Calculated properties

rev-vdW-DF2 gives CrP4 (C2/c) a net magnetization of 0.0 μB per atom. HSE06+D3 predicts that cubic silver(I) phosphate has a volume per atom of 13 Å³ per atom. Experiment gives it a volume of 13.68 Å³/atom (diffraction). HSE06+D3 predicts that delafossite copper(I) gallium oxide (R-3m) (remark: without LO-TO splitting) has a highest phonon wavenumber at q = 0 (without LO–TO splitting) of 751 cm^-1. Measurements on it find a highest zone-centre phonon of 729 cm⁻¹ (rhombohedral delafossite, Raman spectroscopy). PBE+D3 predicts that Na3Li(SO4)2·6H2O (R3c) has an E_form of -1.4 eV/atom. r2SCAN+rVV10 predicts that HgCdSBr (Cmmm) has an energy required to separate the solid into free neutral atoms of 2.00 eV/atom. optB86b-vdW gives GdB6 (gadolinium hexaboride) (Pm-3m) an incompressibility of 171 GPa. As measured, it has a bulk modulus of 190 GPa (single crystal, 298 K, X-ray compression). r2SCAN, corrected for spin-orbit coupling predicts that Td-tungsten(IV) telluride has a computed E_g of 0.0 eV. When WTe2 (1T' monolayer, Pmn21) is measured, the band gap is 0.06 eV (monolayer, film, ARPES). r2SCANh gives CoF2 (P42/mnm) a volume per atom of 12 Å³ per atom. In the lab, CoF2 (P42/mnm) shows a volume of 11.69 Å³/atom (diffraction). PBEsol, Reuss's bound at 300 K, on the crystal relaxed again in that gives B2 ruthenium monoaluminide an incompressibility of 212 GPa. In experiments on it, the bulk modulus is 208 GPa. vdW-DF3-opt2 predicts that α-cobalt diiodide has a spin contribution to the Co magnetic moment of 1.12 μ_B. r2SCAN0 predicts that perovskite potassium trifluoromagnesate (remark: the highest polar mode's) has a zone-center TO phonon frequency of 484 cm^-1. PBE+D3 gives KOs2O6 (Fd-3m) an E_form of -1.2 eV/atom. vdW-DF2 gives demicheleite-(Br) (BiSBr) (Pnma) a computed E_g of 1.8 eV. Measurements on it find an optical gap of 1.96 eV (optical absorption). r2SCAN+rVV10 predicts that PtAs2 (Pa-3) has an E_form of -0.6 eV/atom. Experimentally, PtAs2 (Pa-3) has a formation enthalpy of -176 kJ/mol (give or take 0.051, at 298 K, from decomposition pressures by torsion effusion). r2SCANh predicts that full-Heusler Ni2HfSn (Fm-3m) has a θ_Debye of 317 K. Measurements on it find a Debye temperature of 280 K (calorimetric, low-temperature specific heat). DFT (LDA) predicts that Cd2Re2O7 (Fd-3m) has a spin contribution to the Re magnetic moment of 0.07 μ_B. RPBE predicts that LBO (LBO) (Pna2_1) (remark: it relaxed far from the starting structure) has a volume per atom of 10 Å³ per atom. Experiment gives LiB3O5 (Pna21) a volume of 8.91 Å³/atom (273 K, diffraction). B3LYP gives ZrSe3 (zirconium triselenide) (P2_1/m) (remark: it relaxed far from the starting structure) a cell length a of 5.599 Å, a cell length b of 3.831 Å, a length of lattice vector c of 14.314 Å and a ∠(a, c) of 93.24 deg. In the lab, ZrSe3 (P21/m) shows a = 5.415, b = 3.753, c = 9.473 Å (295 K, powder X-ray diffraction, on the paper's own axes). r2SCAN0 gives La4InSbS9 (P4_12_12) (structure from r2SCAN relaxation) a computed smallest valence-to-conduction band separation at the same k-point of 4.15 eV. In the lab, it shows an optical gap of 2.07 eV. RPBE gives delafossite silver gallate (R-3m) a volume per atom of 13 Å³ per atom. In experiments on AgGaO2 (Pna21), the volume is 13.59 Å³/atom (293 K, diffraction). MS2 predicts that AuBe5-type ZrNi5 has an E_form of -0.3 eV/atom. Experiment gives it a formation enthalpy of -210 kJ/mol. optB88-vdW gives CeTe3 (cerium tritelluride) (Cmcm) a cell length a of 4.439 Å, a cell length b of 25.888 Å and a length of lattice vector c of 4.440 Å. In the lab, it shows b = 26.02 Å (single crystal, X-ray diffraction, on the paper's own axes). r2SCANh predicts that CaC2 (calcium dicarbide) (I4/mmm) has an E_form of -0.1 eV/atom. Measurements on it find a formation enthalpy of -59.8 kJ/mol, or -0.207 eV/atom (C11, 298 K). r2SCAN+D4 gives LaRhO3 (Pnma) a cell length a of 5.731 Å, a cell length b of 7.885 Å and a length of lattice vector c of 5.504 Å. Measurements on LaRhO3 (Pnma) find a = 5.7, b = 7.897, c = 5.524 Å (294 K, diffraction, on the paper's own axes).